Calculated properties

compound & space group & case & theory & remark & calculated bandgap [eV] & measured \\
\hline
KCoC$_{4}$O$_{4}$ & R3, rhombohedral & - & HSE & - & 5.20 & - \\
LiNbF6 & R-3 & - & HSE & - & 7.63 & - \\
Cd$_{2}$P$_{2}$Se$_{6}$ (cadmium phosphorus triselenide) & P-31m, trigonal & - & HSE & - & 1.88 & Cd2P2Se6 (rhombohedral, R-3): band gap = 2.28 eV \\
Cs$_{4}$BeAs$_{2}$ & R-3m, rhombohedral & - & HSE & - & 1.50 & - \\
LiScO2 & I41/amd & - & HSE & - & 5.74 & - \\
KNbO2 & P63/mmc & start: r²SCAN & GW (G0W0@r2SCAN) & - & 1.91 & - \\
KCN$_{2}$H & Cm, monoclinic & - & HSE & - & 4.99 & - \\
MgHfN$_{2}$ & R-3m, rhombohedral & - & HSE & - & 2.20 & - \\
NdZnAsO & P4/nmm, tetragonal & - & r²SCAN & 4f levels left out & 1.18 & band gap = 1.9 eV (optical) \\
CsAsS$_{2}$O$_{8}$ & P1, triclinic & - & HSE & - & 6.03 & - \\
cubic cesium perchlorate & - & - & HSE & - & 7.39 & - \\
Sr$_{2}$Re$_{2}$O$_{3}$N$_{3}$ & R-3m, rhombohedral & - & r²SCAN & - & 0.00 & - \\
Li$_{2}$ZnO$_{2}$ & P4$_{2}$/nmc, tetragonal & - & HSE & - & 4.25 & - \\
Li$_{3}$(OH)$_{2}$I & Pmmn, orthorhombic & - & DD-r2SCANH with spin-orbit coupling & - & 6.05 & - \\
PbLaLuS$_{4}$ & Pnma, orthorhombic & - & DD-r2SCANH with spin-orbit coupling & - & 2.91 & - \\
K$_{2}$TiP$_{2}$ & Ibam, orthorhombic & - & HSE & - & 1.09 & - \\
SnGeO3 & R-3 & - & HSE & - & 3.70 & - \\
SrBe$_{2}$As$_{2}$ & P-3m1, trigonal & - & HSE & - & 1.13 & - \\
SnSe (tin selenide) & Pnma, orthorhombic & - & HSE06+D3 & - & 0.75 & band gap = 0.9 eV (approximate) \\
beta-gallium selenide & P6$_{3}$/mmc, hexagonal & - & r2SCAN+D4 & - & 1.45 & band gap = 2.0 eV \\
ThCr2Si2-type BaZn$_{2}$P$_{2}$ & - & - & HSE & - & 0.54 & - \\
Ba(OH)Br (barium hydroxybromide) & P6$_{3}$mc, hexagonal & - & r²SCAN & - & 5.15 & - \\
TiWC2 & P63/mmc & - & GGA-PBEsol & - & 0.00 & - \\
Ca$_{3}$SbH(BH$_{4}$)$_{2}$ & P2$_{1}$, monoclinic & - & HSE & - & 2.64 & - \\
YBiWO$_{6}$ & C2, monoclinic & - & HSE & - & 3.37 & YBiWO6 (phase not stated): band gap = 2.7 eV \\
YSeI & Pmmn, orthorhombic & - & GGA-PBE & - & 2.36 & - \\
RaBaPb & Pnma & - & HSE & - & 0.19 & - \\
LiBO2 & I-42d & - & HSE & - & 9.20 & LiBO2 (P21/c): optical gap = 7.56 eV (vacuum-UV transmission cutoff) \\
La$_{3}$InAl$_{2}$H$_{18}$ & P-3, trigonal & - & r2SCANh & - & 3.28 & - \\
MgBe$_{4}$S$_{5}$ & Cmc2$_{1}$, orthorhombic & - & HSE & - & 4.94 & - \\
SbSCl (antimony sulfochloride) & P2$_{1}$/m, monoclinic & - & r2SCAN+D4 & - & 1.82 & - \\
wurtzite-derived Mg$_{2}$SbN$_{3}$ & - & - & HSE & - & 2.77 & - \\